Simulation summary

Formula & Space group & System & measured & Theory & Remark & Result \\
\hline
WFe$_2$Ni & #139 & - & - & DFT-r2SCAN & - & lowest optical phonon at the zone centre (negative if imaginary) 156.8 cm⁻¹ \\
Sn$_2$PtSe$_6$ & #162 & under biaxial strain of -0.75% in the (0001) plane & - & rev-vdW-DF2 & - & volume 25.4 Å³ per atom \\
MgLu2O4 & Fd-3m & - & - & DFT-r2SCAN & - & calculated smallest direct gap 4.188 eV \\
rocksalt ZnO & - & under uniaxial strain of +0.5% in the [001] direction & unstrained ZnO (phase not stated): band gap = 3.37 eV (bulk literature value) & DFT (LDA) & - & calculated band gap 1.08 eV \\
stannite Cu$_2$CdGeSe$_4$ & #121 & - & - & PET-OMat-S+D3(BJ) (machine-learned potential) & - & mean lattice thermal conductivity at 300 K 2.598 W/(m K); lattice thermal conductivity across the c axis at 300 K 2.772 W/(m K); lattice thermal conductivity along the c axis at 300 K 2.249 W/(m K); mean lattice thermal conductivity at 300 K with a single isotope of each element 2.619 W/(m K) \\
Hf$_2$WAl$_3$ & #166 & under uniaxial strain of -1.5% in the [0001] direction & - & PET-OMAD-S (machine-learned potential) & without LO-TO splitting & highest zone-center phonon 481 cm⁻¹ \\
Rb$_2$Se & #43 & - & Rb2Se (Fm-3m): volume = 42.97 Å³/atom (diffraction) & DFT-PBEsol & - & volume 40.0 Å³ per atom \\
Y2Ag3 & I4/mmm & - & - & DFT-PBEsol & - & lowest optical phonon at the zone centre (negative if imaginary) 82.62 cm⁻¹; resistivity from phonons at 300 K (in the basal plane) 23.73 μΩ cm; resistivity from phonons at 300 K (along c) 27.67 μΩ cm; electron-phonon coupling constant λ 0.402; electrons' mean free path at 300 K 6.446 nm \\
Sc$_3$As$_2$S & #164 & - & - & DFT-PBEsol & - & lowest optical phonon at the zone centre (negative if imaginary) 123.7 cm⁻¹; resistivity from phonons at 300 K (in the basal plane) 19.25 μΩ cm; resistivity from phonons at 300 K (along c) 21.45 μΩ cm; electron-phonon coupling constant λ 0.257; electrons' mean free path at 300 K 9.692 nm \\
SnO$_2$ & #12 & - & SnO2 (tetragonal): band gap = 3.6 eV (bulk value) & vdW-DF3-opt1 & - & calculated band gap 1.31 eV \\
MgZnO$_2$ & #12 & under uniaxial strain of -3% in the [010] direction & MgZnO2 (alloy, P63mc): band gap = 4.5 eV (film) & TM & - & calculated smallest direct gap 2.514 eV \\
PtNi$_5$ & #187 & under biaxial strain of +1.5% in the (0001) plane & - & MS-B86bl & - & magnetic moment 0.72 μB per atom \\
InMoO4F & C2/m & - & - & DD-RSH-CAM & - & calculated smallest direct gap 7.867 eV \\
Ba$_3$AlO$_5$ & #140 & - & - & vdW-DF3-opt2 & - & volume 16.9 Å³ per atom \\
2H-VTe$_2$ & #194 & - & VTe2 (C2/m): volume = 24.47 Å³/atom (diffraction) & r²SCAN+D3(BJ) & - & volume 25.9 Å³ per atom \\
Cu$_2$GeSSe$_2$ & #36 & - & - & LC-ωPBE & - & volume 19.8 Å³ per atom \\
MgCdPt2In2 & P-4m2 & +2% biaxial strain in the (001) plane & - & DFT-r2SCAN & - & lattice constant a 4.593 Å; lattice constant c 6.189 Å; density 9.620 g/cm³; mean distance to the nearest neighbour 2.763 Å; shortest distance from Cd to its first shell of neighbours 2.789 Å; longest distance from Cd to its first shell of neighbours 2.789 Å \\
Mg$_2$HgZnTe$_3$Se & #6 & - & - & DFT-r2SCAN & - & density 5.196 g/cm³; mean distance to the nearest neighbour 2.647 Å; lattice constant a 6.254 Å; lattice constant b 4.453 Å; lattice constant c 8.909 Å; β of the conventional cell 90.17 ° \\
KLaSTe & R3m & - & - & DFT-r2SCAN & - & lattice constant a 4.480 Å; lattice constant c 23.36 Å; density 4.143 g/cm³; mean distance to the nearest neighbour 3.116 Å \\
LaIrAs & #109 & +2% (100) biaxial strain, out-of-plane dimension fixed & - & DFT-r2SCAN & - & lowest optical phonon at the zone centre (negative if imaginary) 53.32 cm⁻¹ \\
Pt$_2$CuAl & #123 & - & - & DFT-r2SCAN & - & density of states within about 0.2 eV of the Fermi level 0.181 states/eV per atom; mean Fermi velocity 6.278 10⁵ m/s; Drude plasma energy (mean over directions) 4.325 eV; Drude plasma energy (in the basal plane) 3.797 eV; Drude plasma energy (along c) 5.224 eV; resistivity times mean free path, ρλ (mean over directions) 20.65 10⁻¹⁶ Ω m² \\
BaSrCa$_2$P$_2$O & #107 & - & - & HISS & - & calculated smallest direct gap 1.771 eV \\
Ta$_3$NbRh$_4$ & #139 & - & - & DFT (LDA) & - & density of states within about 0.2 eV of the Fermi level 0.752 states/eV per atom \\
Li$_2$PbGeS$_3$Se & #8 & - & - & optPBE-vdW & - & volume 22.4 Å³ per atom \\